DFT results

NiMnIn₂O₆ (space group No. 14) by hybrid DFT (HSE06) => max. abs. magnetic moment per Mn atom (within atomic spheres) 2.73 μB, max. abs. magnetic moment per Ni atom (within atomic spheres) 1.68 μB [expt.: ordered moment = 3 μB (for Mn, 1.5 K, neutron powder diffraction), ordered moment = 2.17 μB (for Ni, 1.5 K, neutron powder diffraction)]
Pd₉Ga₂Bi (space group No. 123) by DFT (r2SCAN) => reflectance (λ = 450 nm) 64 %, reflectance (λ = 550 nm) 65 %, reflectance (λ = 633 nm) 66 %, reflectance (λ = 650 nm) 67 %
LaTiSiO5 (space group C2/c) by r²SCAN+U => Ti quadrupolar coupling constant CQ (absolute value) 28.3 MHz, position of the highest-frequency peak in the titanium NQR spectrum 6.05 MHz, silicon electric field gradient (Vzz) 1.01 ×10²¹ V/m², asymmetry parameter η of the Si EFG tensor 0.10
Fe₅Co₆Ga (space group No. 71) by DFT (r2SCAN) => Js 2.10 T, spin polarization at the Fermi level 56 %
PdPt₄Se₈ (space group No. 166) by DFT (r2SCAN) => ε1 at 633 nm 6.1, imaginary part of the dielectric function at 633 nm 16
MgAgGa₄ (space group No. 216) by DFT (r2SCAN) => N_4d(EF) of Ag in states/(eV·Ag atom) 0.060, N_4s(EF) of Ga in states/(eV·Ga atom) 0.12, N_4p(EF) of Ga in states/(eV·Ga atom) 0.28
C₁₂H₉AuCl₃N₃ (space group No. 2) by r²SCAN+rVV10 => energy spacing of the two uppermost valence bands 0.01 eV
Mg8IrAg2 (space group C2/m) by DFT (r2SCAN) => hyperbolic window width 0.00 eV, average interband dielectric loss factor ε″ over the 800–2500 nm band 46
V₅Mn₄Co (space group No. 123) by DFT (r2SCAN) => ε2 at 3 eV excluding the intraband (Drude) term 24, ε2 at 5 eV excluding the intraband (Drude) term 9.3
Ba₂VO₂F₅ (space group No. 2) by DFT (r2SCAN) => stiffness matrix element C44 18.3 GPa, stiffness matrix element C55 32.1 GPa, stiffness matrix element C66 20.0 GPa, stiffness matrix element C14 -4.1 GPa, stiffness matrix element C15 -9.5 GPa, stiffness matrix element C16 -8.4 GPa
MgCdCr₄O₈ (space group No. 216) by hybrid DFT (HSE06) => calculated VBM–CBM gap 4.3 eV
CoSeO₄·5H₂O (space group No. 2) by r²SCAN+U+rVV10 => stiffness matrix element C45 -1.5 GPa, stiffness matrix element C46 -3.2 GPa, stiffness matrix element C56 0.3 GPa
Li₂MnSnCl₈ (space group No. 10) by r²SCAN+U+rVV10 => hole mass along an axis tilted 2° from [101] 6.4 mₑ, hole mass along an axis tilted 5° from [101̄] 50 mₑ
Ca₂CuP (space group No. 38) by DFT (r2SCAN) => small-sphere absorption in water over the 400–700 nm range 16 μm²/μm³, small-sphere absorption in water over the 700–1350 nm range 6.5 μm²/μm³
Fe₂Pt₂Cu₃ (space group No. 12) by DFT (r2SCAN) => stiffness matrix element C44 98.0 GPa, stiffness matrix element C55 47.9 GPa, stiffness matrix element C66 84.7 GPa, stiffness matrix element C15 -25.5 GPa, stiffness matrix element C25 -12.2 GPa, stiffness matrix element C35 15.5 GPa
RbAg₂Br₆ (space group No. 12) by r²SCAN+rVV10 => L* 46, colour parameter a* 1, CIE b* 12, CIELAB chroma C* 12